zinc blende boron phosphide | GW (G0W0 from PBE) | calculated smallest direct gap 4.275 eV [observed: BP (F-43m): smallest direct gap = 4.25 eV (film, photo- and electroreflectance)]
hexagonal gallium phosphide, biaxial ε_∥ = +3%, (112̄0) plane | HSE06@PBE | calculated smallest direct gap 2.019 eV [observed: GaP (P63mc): band gap = 2.19 eV (nanostructure, film, 10 K, photoluminescence excitation)]
GeBi₃SbTe₇ (P3m1), under 2 GPa pressure | HSE06 hybrid DFT (remark: doubtful: the step to a band edge, which was taken from another method's bands, may not hold here) | calculated smallest direct gap 0.481 eV
lithium niobate (LiNbO₃) (C2/m), biaxial ε_∥ = +0.5%, (001) plane | DFT (PBE) | calculated smallest direct gap 3.683 eV [observed: unstrained LiNbO3 (R3c): smallest direct gap = 4.0 eV (single crystal, 298 K, direct transition)]
ZnMg₅O₆ (Cmmm), biaxial ε_∥ = -1%, (001) plane | DFT (PBEsol) | calculated smallest direct gap 3.906 eV
Al₂Ga₅InSe₈ (P3m1), biaxial ε_∥ = +3%, (0001) plane | HSE06@PBE | calculated smallest direct gap 0.909 eV
Ga₃NP₂ (P3m1) | PBE0 (remark: doubtful: the run may have ended in a false, metastable or unconverged electronic or spin state) | calculated smallest direct gap 0.606 eV
β-gallium(II) sulfide (P6₃/mmc), biaxial ε_∥ = -1%, (0001) plane | HSE06@PBE | calculated smallest direct gap 2.709 eV [observed: unstrained GaS (P63/mmc): smallest direct gap = 2.83 eV (single crystal, 298 K, peak position, possibly excitonic, reflection peak)]